Simulation summary

## SnAlPO6 in P312
DFT-r2SCAN results
shear modulus G: 152 GPa
elastic modulus: 379 GPa

## zirconium digermanide in Cmcm
DFT-r2SCAN results
shear modulus G: 79 GPa
elastic modulus: 193 GPa

## Fe-Co compound Fe7Co2 in P-3m1
DFT-r2SCAN results
shear modulus G: 100 GPa
elastic modulus: 255 GPa

## NbCr2Y4SbO14 in C2/m
r2SCAN+U results
shear modulus G: 102 GPa
elastic modulus: 259 GPa

## 211 MAX phase vanadium aluminum carbide
DFT-r2SCAN results
shear modulus G: 139 GPa
elastic modulus: 333 GPa
experiment: shear modulus 116 GPa (polycrystal, ultrasonic speeds of sound), Young's modulus 235 GPa

## potassium cobalt oxide (K2CoO3) in Cmcm
r2SCAN+U results
shear modulus G: 18 GPa
elastic modulus: 48 GPa

## Sc4Y2Si6O21 in C2/m
DFT-r2SCAN results
shear modulus G: 72 GPa
elastic modulus: 188 GPa

## NiGeS in Pca2_1
r2SCAN+rVV10 results
shear modulus G: 88 GPa
elastic modulus: 216 GPa